Relaxed structures from a DFT study of Cr on Ge's site in GeSi (F-43m); ordered model

They can include metastable forms, forms that only their symmetry keeps from distorting, and reference structures, such as a clean host or a free molecule. Many lattices were held, and may come from another functional.

A supercell with the defect (1 Cr, 31 Ge and 32 Si atoms, charge -1, net moment 3 μB), relaxed in r2SCAN:
64
Lattice="0 11.1066 0 -11.1066 0 0 0 0 11.1066" pbc="T T T"
Ge -5.554 0 -0.001
Cr 0 0 -0.001
Ge -8.33 2.777 0.012
Ge -5.554 5.554 -0.001
Ge 0 5.554 -0.001
Ge -2.777 8.331 0.012
Si -9.721 1.387 1.385
Si -4.158 1.388 1.386
Si -6.937 4.17 1.384
Si -1.388 4.158 1.386
Si -9.72 6.949 1.386
Si -4.17 6.937 1.384
Si -6.949 9.72 1.386
Si -1.387 9.721 1.385
Ge -8.33 0.013 2.776
Ge -11.094 2.777 2.776
Ge -5.554 2.774 2.773
Ge -8.333 5.553 2.773
Ge -2.774 5.554 2.773
Ge -5.553 8.333 2.773
Ge -0.013 8.33 2.776
Ge -2.777 11.094 2.776
Si -6.937 1.385 4.169
Si -1.387 1.388 4.157
Si -9.723 4.17 4.169
Si -4.164 4.164 4.162
Si -6.944 6.944 4.162
Si -1.385 6.937 4.169
Si -9.72 9.72 4.157
Si -4.17 9.723 4.169
Ge -5.554 0 5.553
Ge 0 0 5.552
Ge -8.333 2.774 5.552
Ge -2.774 2.774 5.553
Ge -5.554 5.554 5.553
Ge 0 5.554 5.553
Ge -8.333 8.333 5.553
Ge -2.774 8.333 5.552
Si -9.72 1.388 6.948
Si -4.17 1.385 6.936
Si -6.944 4.164 6.943
Si -1.385 4.17 6.936
Si -9.723 6.937 6.936
Si -4.164 6.944 6.943
Si -6.937 9.722 6.936
Si -1.388 9.72 6.948
Ge -2.777 0.013 8.329
Ge -5.553 2.774 8.332
Ge -0.013 2.777 8.329
Ge -8.333 5.554 8.332
Ge -2.774 5.553 8.332
Ge -11.094 8.331 8.329
Ge -5.554 8.333 8.332
Ge -8.33 11.094 8.329
Si -6.949 1.387 9.719
Si -1.386 1.386 9.72
Si -9.72 4.158 9.719
Si -4.17 4.17 9.721
Si -6.937 6.937 9.721
Si -1.387 6.949 9.719
Si -9.721 9.721 9.72
Si -4.158 9.72 9.719
Ge -2.777 2.777 11.093
Ge -8.331 8.331 11.093

A supercell with the defect (1 Cr, 107 Ge and 108 Si atoms, charge -1, net moment 3 μB), relaxed in r2SCAN:
216
Lattice="0 16.6599 0 -16.6599 0 0 0 0 16.6599" pbc="T T T"
Ge -5.544 -0.001 0.001
Ge -13.861 2.798 -0.001
Ge -8.328 2.777 -0.001
Ge -5.548 5.55 -0.001
Ge -13.883 8.332 -0.001
Ge -8.333 8.327 0
Ge -2.775 8.331 -0.001
Ge -11.109 11.112 -0.001
Ge -5.573 11.087 0.004
Ge -0.001 11.115 0.001
Ge -8.329 13.885 -0.001
Ge -2.809 13.851 0.029
Cr -0.069 16.591 0.069
Si -15.273 1.387 1.303
Si -9.72 1.388 1.386
Si -4.147 1.379 1.389
Si -12.479 4.181 1.379
Si -6.938 4.162 1.389
Si -1.385 4.156 1.385
Si -15.272 6.94 1.386
Si -9.715 6.945 1.387
Si -4.163 6.94 1.388
Si -12.498 9.722 1.389
Si -6.953 9.707 1.39
Si -1.389 9.721 1.389
Si -15.281 12.513 1.389
Si -9.72 12.497 1.388
Si -4.194 12.466 1.391
Si -12.504 15.275 1.385
Si -6.939 15.271 1.389
Si -1.459 15.201 1.459
Ge -13.906 0.014 2.748
Ge -16.646 2.754 2.748
Ge -8.329 0.001 2.775
Ge -11.11 2.777 2.772
Ge -5.544 2.77 2.77
Ge -13.883 5.55 2.772
Ge -2.771 5.549 2.771
Ge -8.329 5.552 2.774
Ge -11.108 8.33 2.774
Ge -5.555 8.327 2.776
Ge 0.001 8.331 2.775
Ge -13.89 11.116 2.77
Ge -8.333 11.105 2.776
Ge -2.781 11.103 2.781
Ge -11.111 13.889 2.771
Ge -5.557 13.879 2.781
Ge -0.029 13.851 2.809
Ge -2.809 16.63 2.809
Si -1.389 1.379 4.147
Si -15.281 15.271 4.147
Si -12.504 1.382 4.155
Si -6.939 1.387 4.165
Si -15.278 4.156 4.154
Si -9.72 4.162 4.163
Si -4.162 4.161 4.162
Si -12.498 6.94 4.163
Si -6.942 6.938 4.165
Si -1.389 6.94 4.163
Si -15.273 9.721 4.165
Si -9.722 9.718 4.165
Si -4.167 9.713 4.167
Si -12.499 12.498 4.162
Si -6.947 12.493 4.167
Si -1.391 12.466 4.194
Si -9.72 15.271 4.163
Si -4.194 15.269 4.194
Ge -11.109 0.001 5.548
Ge -0.001 -0.001 5.544
Ge -13.885 2.775 5.546
Ge -8.329 2.777 5.55
Ge -2.77 2.77 5.544
Ge -11.107 5.553 5.55
Ge 0.001 5.55 5.548
Ge -13.883 8.331 5.55
Ge -13.89 13.89 5.544
Ge -5.551 5.55 5.551
Ge -8.33 8.33 5.552
Ge -2.776 8.327 5.555
Ge -11.11 11.109 5.551
Ge -5.553 11.106 5.553
Ge -0.004 11.087 5.573
Ge -8.333 13.883 5.555
Ge -2.781 13.879 5.557
Ge -5.573 16.656 5.573
Si -15.274 1.386 6.937
Si -9.718 1.388 6.939
Si -4.165 1.387 6.939
Si -12.496 4.164 6.936
Si -6.941 4.163 6.941
Si -1.389 4.162 6.938
Si -15.272 6.941 6.939
Si -9.719 6.941 6.941
Si -4.165 6.938 6.942
Si -12.497 9.719 6.941
Si -6.942 9.718 6.942
Si -15.273 12.495 6.939
Si -9.722 12.495 6.942
Si -4.167 12.493 6.947
Si -12.498 15.271 6.938
Si -1.389 15.271 6.939
Si -1.39 9.707 6.953
Si -6.953 15.27 6.953
Ge -13.883 0.001 8.328
Ge -8.333 0 8.333
Ge -2.775 0.001 8.329
Ge -11.105 2.778 8.325
Ge -5.55 2.777 8.329
Ge 0.001 2.777 8.328
Ge -13.882 5.555 8.325
Ge -8.328 5.553 8.328
Ge -2.774 5.552 8.329
Ge -11.106 8.332 8.328
Ge -5.552 8.33 8.33
Ge 0 8.327 8.333
Ge -13.883 11.11 8.329
Ge -8.33 11.108 8.33
Ge -2.776 11.105 8.333
Ge -11.108 13.885 8.329
Ge -5.555 13.883 8.333
Ge 0.001 13.885 8.329
Si -12.492 1.39 9.714
Si -6.939 1.388 9.718
Si -1.386 1.388 9.72
Si -15.27 4.168 9.714
Si -9.717 4.165 9.717
Si -4.163 4.162 9.72
Si -12.495 6.943 9.717
Si -6.941 6.941 9.719
Si -1.387 6.945 9.715
Si -15.272 9.721 9.718
Si -9.719 9.719 9.719
Si -4.165 9.718 9.722
Si -12.498 12.497 9.72
Si -6.942 12.495 9.722
Si -1.389 12.497 9.72
Si -15.272 15.274 9.72
Si -9.715 15.273 9.715
Si -4.163 15.271 9.72
Ge -16.656 0.004 11.112
Ge -11.095 0.002 11.095
Ge -5.548 0.001 11.109
Ge -13.88 2.779 11.1
Ge -8.325 2.778 11.105
Ge -2.772 2.777 11.11
Ge -16.657 5.565 11.095
Ge -11.105 5.555 11.105
Ge -5.55 5.553 11.106
Ge -13.882 8.335 11.105
Ge -8.328 8.332 11.106
Ge -2.774 8.33 11.108
Ge -11.106 11.11 11.106
Ge -5.551 11.109 11.11
Ge 0.001 11.112 11.109
Ge -13.883 13.888 11.11
Ge -8.329 13.885 11.108
Ge -2.771 13.889 11.111
Si -15.263 1.397 12.493
Si -9.714 1.39 12.492
Si -4.155 1.382 12.504
Si -12.493 4.166 12.493
Si -6.936 4.164 12.496
Si -1.379 4.181 12.479
Si -15.27 6.946 12.492
Si -9.717 6.943 12.495
Si -4.163 6.94 12.498
Si -12.496 9.724 12.496
Si -6.941 9.719 12.497
Si -1.389 9.722 12.498
Si -15.278 12.505 12.504
Si -9.72 12.497 12.498
Si -4.162 12.498 12.499
Si -12.479 15.281 12.479
Si -6.938 15.271 12.498
Si -1.385 15.275 12.504
Ge -13.861 0.001 13.861
Ge -8.328 0.001 13.883
Ge -2.748 0.014 13.906
Ge -11.1 2.779 13.88
Ge -5.546 2.775 13.885
Ge 0.001 2.798 13.861
Ge -2.772 5.55 13.883
Ge -13.88 5.56 13.88
Ge -8.325 5.555 13.882
Ge -11.105 8.335 13.882
Ge -5.55 8.331 13.883
Ge 0.001 8.332 13.883
Ge -13.885 11.114 13.885
Ge -8.329 11.11 13.883
Ge -2.77 11.116 13.89
Ge -16.646 13.912 13.906
Ge -11.11 13.888 13.883
Ge -5.544 13.89 13.89
Si -12.493 1.397 15.263
Si -6.937 1.386 15.274
Si -1.303 1.387 15.273
Si -15.263 4.166 15.263
Si -9.714 4.168 15.27
Si -4.154 4.156 15.278
Si -12.492 6.946 15.27
Si -6.939 6.941 15.272
Si -1.386 6.94 15.272
Si -15.274 9.723 15.274
Si -9.718 9.721 15.272
Si -4.165 9.721 15.273
Si -12.504 12.505 15.278
Si -6.939 12.495 15.273
Si -1.389 12.513 15.281
Si -9.72 15.274 15.272
Si -4.147 15.271 15.281
Si -15.272 15.357 15.272
Ge -2.748 2.754 16.646
Ge -13.906 13.912 16.646
Ge -11.112 0.004 16.656
Ge -16.656 5.548 16.656
Ge -11.095 5.565 16.657

A supercell with the defect (1 Cr, 31 Ge and 32 Si atoms, charge -1, net moment 3 μB), relaxed in HSE06 with r2SCAN's correction to the forces for the k-mesh:
64
Lattice="0 11.0927 0 -11.0927 0 0 0 0 11.0927" pbc="T T T"
Ge -5.546 0 0
Ge -8.313 2.78 0.009
Ge 0 5.547 0
Ge -2.777 8.316 0.016
Si -9.692 1.401 1.395
Si -4.153 1.383 1.387
Si -6.927 4.166 1.384
Si -1.387 4.151 1.386
Si -9.71 6.94 1.387
Si -4.169 6.924 1.384
Si -6.942 9.706 1.386
Si -1.398 9.695 1.397
Ge -8.317 0.013 2.775
Ge -11.08 2.775 2.775
Ge -5.546 2.77 2.769
Ge -8.322 5.547 2.769
Ge -2.77 5.546 2.77
Ge -5.546 8.322 2.77
Ge -0.016 8.316 2.777
Ge -2.777 11.076 2.777
Si -6.928 1.382 4.166
Si -1.387 1.383 4.153
Si -9.711 4.165 4.166
Si -4.159 4.156 4.159
Si -6.937 6.934 4.159
Si -1.384 6.924 4.168
Si -9.71 9.706 4.153
Si -4.169 9.708 4.169
Ge -5.546 0.001 5.546
Ge 0 0 5.546
Ge -8.321 2.772 5.544
Ge -2.769 2.77 5.546
Ge -11.091 5.546 5.546
Ge -5.545 5.547 5.545
Ge -8.322 8.324 5.546
Ge -2.77 8.322 5.546
Si -9.708 1.385 6.938
Si -4.166 1.382 6.928
Si -6.936 4.157 6.935
Si -1.384 4.166 6.927
Si -9.711 6.927 6.928
Si -4.159 6.934 6.937
Si -6.927 9.709 6.927
Si -1.387 9.706 6.942
Ge -2.775 0.013 8.317
Ge -5.544 2.772 8.321
Ge -0.01 2.78 8.313
Ge -8.321 5.549 8.321
Ge -2.769 5.547 8.322
Ge -11.08 8.318 8.317
Ge -5.546 8.323 8.322
Ge -8.313 11.083 8.313
Si -6.938 1.385 9.708
Si -1.395 1.4 9.693
Si -9.708 4.154 9.708
Si -4.166 4.165 9.711
Si -6.928 6.927 9.711
Si -1.387 6.94 9.71
Si -9.693 9.697 9.692
Si -4.153 9.706 9.71
Cr -11.089 0.003 11.09
Ge -2.775 2.775 11.08
Ge -5.546 5.547 11.091
Ge -8.318 8.318 11.08

A supercell with the defect (1 Cr, 31 Ge and 32 Si atoms, charge -1, net moment 3 μB), relaxed in PBEsol with r2SCAN's correction to the forces for the k-mesh:
64
Lattice="0 11.1205 0 -11.1205 0 0 0 0 11.1205" pbc="T T T"
Ge -5.56 0.001 -0.001
Ge -8.351 2.769 0.021
Ge -5.557 5.564 0.003
Ge 0.001 5.56 -0.001
Ge -2.764 8.356 0.01
Si -1.341 9.78 1.341
Si -9.755 1.365 1.389
Si -4.165 1.389 1.391
Si -6.948 4.172 1.387
Si -1.39 4.163 1.389
Si -9.731 6.955 1.391
Si -4.166 6.955 1.384
Si -6.957 9.731 1.39
Ge -8.339 0.009 2.782
Ge -11.112 2.782 2.781
Ge -5.561 2.779 2.779
Ge -8.341 5.559 2.779
Ge -2.776 5.564 2.776
Ge -5.557 8.344 2.776
Ge -0.009 8.356 2.765
Ge -2.765 11.111 2.765
Si -6.947 1.387 4.178
Si -1.391 1.389 4.165
Si -9.733 4.174 4.178
Si -4.169 4.17 4.169
Si -6.95 6.952 4.169
Si -1.385 6.955 4.166
Si -9.731 9.73 4.165
Si -4.166 9.736 4.166
Ge 0.001 0.001 5.56
Ge -8.346 2.774 5.566
Ge -2.779 2.779 5.561
Ge -5.561 5.559 5.561
Ge -0.003 5.564 5.557
Ge -8.341 8.341 5.561
Ge -2.776 8.344 5.557
Ge -5.557 11.117 5.557
Si -4.178 1.387 6.947
Si -1.387 4.173 6.948
Si -9.733 6.942 6.947
Si -6.948 9.733 6.948
Si -9.736 1.384 6.967
Si -6.954 4.167 6.954
Si -4.169 6.952 6.95
Si -1.39 9.731 6.957
Ge -2.782 0.009 8.339
Ge -5.566 2.774 8.346
Ge -8.346 5.555 8.346
Ge -2.779 5.559 8.341
Ge -11.111 8.339 8.339
Ge -5.561 8.341 8.341
Ge -0.021 2.769 8.351
Ge -8.351 11.1 8.351
Si -6.967 1.384 9.736
Si -9.736 4.153 9.736
Si -4.178 4.174 9.733
Si -6.947 6.942 9.733
Si -1.391 6.955 9.731
Si -4.165 9.73 9.731
Si -1.389 1.365 9.755
Si -9.755 9.732 9.755
Cr -11.095 0.026 11.095
Ge -2.782 2.781 11.111
Ge -8.339 8.339 11.111
